At the r2SCAN+D3(BJ) level, ZrPt2S5Se (#156) (keeping the TiPt2S5Se lattice) shows a computed lowest direct bandgap of 1.181 eV.

According to PBEsol+U, Li2ZnGeTe4 (#121) has a computed lowest direct bandgap of 0.518 eV.

When CdSiO3 (P21/c) is measured, the band gap is 5.1 eV (powder, 10 K, synchrotron UV-VUV luminescence excitation edge). According to DFT-PBEsol, CdSiO3 (#72) has a computed lowest direct bandgap of 2.695 eV.

At the DFT-r2SCAN level, PbCdSSe (P3m1) (on the lattice of PbHgSSe) shows a computed lowest direct bandgap of 1.790 eV.

At the DFT-HSE06 level, Cs3H2F (#71) (+0.75% equibiaxial strain in (001)) shows a computed lowest direct bandgap of 3.792 eV.

At the DFT-HSE06 level, NiPtAg2O4 (P2/m) (+3% uniaxial strain along [010]) shows a computed lowest direct bandgap of 2.183 eV, a strain energy per atom of 8.581 meV per atom and an axial stress under uniaxial loading (tensile positive) of 7.143 GPa.

According to TASK, Ca2PdH4 (#139) has a computed lowest direct bandgap of 1.228 eV.

At the HSE06@PBE level, SrCAs2 (#166) shows a computed lowest direct bandgap of 1.390 eV.